Simulation summary

* VWRhPt (Pmmm): LDA density of electronic states g(E) within roughly 0.2 eV on either side of the Fermi level 0.542 states/eV per atom, mean Fermi speed 5.937 10⁵ m/s
* CdHfO3 (R-3), +2.4% biaxial strain in the (10-10) plane: GGA-PBEsol V/N 13.3 Å³ per atom
* WMoIrAl (Pmmm): TM formation energy from the elements -0.25 eV per atom
* CoGe2 (Cmce), +1.5% biaxial strain in the (100) plane: r²SCAN density of electronic states g(E) within roughly 0.4 eV on either side of the Fermi level 0.414 states/eV per atom, energy difference ΔE with respect to the unstrained lattice 5.482 meV per atom, half-trace of the in-plane stress tensor (compression negative) 3.944 GPa
* silicon disulfide (Pna21), -0.75% biaxial strain in the (001) plane: PET-OMAD-S (machine-learned potential) (remark: without LO-TO splitting) maximum zone-center phonon frequency (no LO-TO splitting) 562 cm-1 [experimental value: unstrained SiS2 (bulk chain structure of edge-sharing tetrahedra, Ibam): highest zone-centre phonon = 630 cm⁻¹ (Raman)]
* Ag2TeS (Cmc21): mBEEF density of electronic states g(E) within roughly 0.2 eV on either side of the Fermi level 0.072 states/eV per atom
* Ga2NAs (R3m), at 12 GPa: HSE06 density of electronic states g(E) within roughly 0.2 eV on either side of the Fermi level 0.085 states/eV per atom
* Lu2PtAg (P4/mmm): LDA (VWN) density of electronic states g(E) within roughly 0.2 eV on either side of the Fermi level 0.574 states/eV per atom, mean Fermi speed 6.368 10⁵ m/s
* Ba2SH2 (P-3m1), at 8 GPa: GGA-PBEsol frequency of the lowest Γ-point optical mode (negative values denote imaginary frequencies) 84.14 cm-1, average electronic part of the relative permittivity 4.968, long-wavelength refractive index n_∞ averaged over polarisation directions 2.229, Δn (n_e − n_o) 0.014
* ScInAlN3 (P3m1), at 4 GPa: r²SCAN calculated min. direct gap 2.682 eV
* Fe4Ir (I4/m), +2% uniaxial strain along [110]: r²SCAN V/N 12.5 Å³ per atom
* Mn3Sn (Pm-3m): HISS (remark: not the ground state) frequency of the lowest Γ-point optical mode (negative values denote imaginary frequencies) 137.0 cm-1
* akimotoite (magnesium metasilicate), +4.5% uniaxial strain along [0001]: GGA-PBEsol frequency of the lowest Γ-point optical mode (negative values denote imaginary frequencies) 246.2 cm-1, directionally averaged lattice thermal conductivity κ_L at 300 K 17.02 W m⁻¹ K⁻¹, κ_L perpendicular to c at 300 K 19.98 W m⁻¹ K⁻¹, lattice thermal conductivity κ_L along c at 300 K 11.12 W m⁻¹ K⁻¹, Tr(κ_L)/3 at 300 K with zero isotopic mass variance 17.27 W m⁻¹ K⁻¹ [experimental value: unstrained MgSiO3 (enstatite, Pbca): thermal conductivity = 4.47 W/(m K) (293 K), thermal conductivity = 4.5 W/(m K) (298 K, average of literature measurements, mostly 20-35 C)]
* MgZrAg (P63/mmc): GGA-PBEsol resistivity–mean free path product in the basal plane 29.13 10⁻¹⁶ Ω m², ρ_0λ along c 8.392 10⁻¹⁶ Ω m², Hill-averaged Poisson ratio 0.291, longitudinal sound velocity v_l (polycrystalline) 4.704 km/s, transverse wave speed c_T in a polycrystalline solid 2.556 km/s, Debye temperature Θ_D from the average sound velocity 317.4 K
* Mg2Sc3Ag (P4/mmm): r²SCAN lattice parameter a 3.521 Å, c-axis lattice parameter 10.66 Å, crystallographic density D_x 3.660 g cm⁻³, mean nearest-neighbour (NN) spacing 3.032 Å
* Au2AgCoIn2 (P-4m2): HSE06 (remark: not the ground state) frequency of the lowest Γ-point optical mode (negative values denote imaginary frequencies) 60.48 cm-1